Q: What does MACE-MPA-0 (machine-learned potential) give for the In_Ag defect in KMo2AgC2 (P-6m2) (1 in 4)?
A: The ΔE_sub is -0.63 eV.

As measured, Ni (Fm-3m) has a mean surface energy of 1.81 J/m² (solid-vapor, at the melting point).
Q: What does CHGNet 0.3.0 (machine-learned potential) give for a (111)-oriented γ-nickel surface (8.0 Å film)?
A: The E_surf is 1.72 J/m².

Task: estimate the MACE-MPA-0+D3(BJ) (machine-learned potential) result for a sheet of Bi2Sb4Te9 (Cm) (1 layer).
Answer: cleavage energy 0.50 J/m²

Q: What does PBEsol give for CuAu-ordered InGaP2 (P-4m2)?
A: The volume per atom is 22.6 Å³/atom.

Experiment gives RuTi (Pm-3m) a volume of 14.47 Å³/atom (diffraction).
Q: What does PET-OMat-S (machine-learned potential) give for RuTi (R-3m)?
A: The volume per atom is 14.6 Å³/atom.

Q: What does PBE+D3 give for the V_N (q = 0) defect in AlBNP (P3m1) (36-atom cell, from the pure elements) (remark: doubtful: it includes the strain energy of another functional's geometry)?
A: The energy of formation is 3.37 eV.

Task: estimate the r²SCAN result for the V_Sn (q = 0) defect (site 1 of 3) in Sn3Si7 (Cm) (30-atom cell, Sn-rich) (remark: doubtful).
Answer: energy of formation 3.19 eV

Experiment gives Ti2Pd (I4/mmm) a = 3.096, c = 10.104 Å (C11b).
Task: estimate the PBE result for C11b Ti2Pd.
Answer: unit cell dimension a 3.120 Å, lattice parameter c 9.978 Å, crystallographic density D_x 6.912 g/cm^3, mean distance to the closest neighbouring atom 2.749 Å and shortest nearest-neighbor distance 2.749 Å

Task: estimate the PBE result for the In_Ag defect (site 8 of 9) in Mg3Ag13 (P4mm) (1 in 26).
Answer: average DOS within approximately ±0.4 eV of the Fermi level 0.240 states/eV per atom

Q: What does PBEsol give for the V_Ge (q = 0) defect (site 4 of 5) in Si6Ge5Sn (P3m1) (36-atom cell)?
A: The calculated E_LUMO − E_HOMO is 0.000 eV.

Q: What does PBE give for Ta3NbC4 (Cmmm)?
A: The unit cell dimension a is 6.336 Å, the cell parameter along the b axis is 8.942 Å and the lattice parameter c is 3.167 Å.

Measurements on bulk PbI2 (P-3m1) find a band gap of 2.3 eV.
Task: estimate the PBE+D3(BJ) result for a sheet of 2H-plumbous iodide (2 layers).
Answer: calculated electronic band gap 2.43 eV